Computed values

crystal, symmetry, case, theory, remark, result, observed
WSiC2, "R3m, rhombohedral", "neutral C vacancy (V_C) (4-fold site), pure-element reservoirs, 28-atom supercell", LDA, doubtful: it includes the strain energy of another functional's geometry, energy of formation 0.50 eV, -
Ba2MgSn6, P-3m1, "(10-10) surface, 12.0 Å film", HISS, -, computed VBM–CBM gap 0.00 eV, -
(0 0 1) TlZnCl3 surface, "C2/m, monoclinic", 14.6 Å thin film, HSE12, doubtful: the cell may not be fully relaxed, computed VBM–CBM gap 5.62 eV, -
FeVO4, Imma, -, SCAN+rVV10, -, computed widest DOS gap near the Fermi level EF 1.062 eV; computed energy separation between the highest filled and lowest empty states 1.062 eV, "FeVO4 (phase I, P-1): band gap = 2.1 eV"
Mg2Ru2P, P4/mbm, "(100) surface, 12.0 Å film", HSE06, -, D(E) averaged from about 0.2 eV below to about 0.2 eV above EF 0.202 states/eV per atom, -
Hf2NbCN2, I4mm, "(110) surface, 9.0 Å film", r2SCAN, -, D(E) averaged from about 0.2 eV below to about 0.2 eV above EF 0.312 states/eV per atom, -
L12 TaRh3, "Pm-3m, cubic", "Mo at the Ta position (Mo_Ta), 1 in every 8 substituted", PBEsol, -, D(E) averaged from about 0.4 eV below to about 0.4 eV above EF 0.603 states/eV per atom, -
(0 1 0) TlHClBr surface, "Cm, monoclinic", 10.0 Å thin film, PBEsol, -, IP 6.13 eV, -
BaZnCr2O8, "R-3, rhombohedral", "neutral antisite Ba on the Zn sublattice (Ba_Zn), periodic cell with 48 atoms", HSE06, -, computed widest DOS gap near the Fermi level EF 4.129 eV; computed energy separation between the highest filled and lowest empty states 4.129 eV, -
(10-10) La2RuIr3 surface, "P63/mmc, hexagonal", 9.4 Å thin film, HSE06, -, computed VBM–CBM gap 0.00 eV, -
TaPd3, P63/mmc, "(0001) surface, 11.5 Å film", GAM, -, work function Φ 4.59 eV, -
MnPd, "P4/mmm, tetragonal", -, PBEsol, not the ground state; doubtful, length of lattice vector c 3.365 angstrom, "a = 2.877, c = 3.585 Å (diffraction)"
SrNiH6, "R-3m, rhombohedral", -, BEEF-vdW, -, electron effective mass 0.45 m₀, -
MgYCu, C2/m, "Cd substituting for Mg, 1 in 12", r2SCAN, -, substitution energy -0.38 eV, -
Al2TaNbO8, "Cm, monoclinic", "neutral Al vacancy (V_Al) (site 1 of 2), pure-element reservoirs, 36-atom supercell", HSE06, -, energy of formation 13.86 eV, -
V2RhC, R3m, -, MACE-MPA-0 (machine-learned potential), without LO-TO splitting, maximum zone-center phonon frequency (no LO-TO splitting) 529 1/cm, -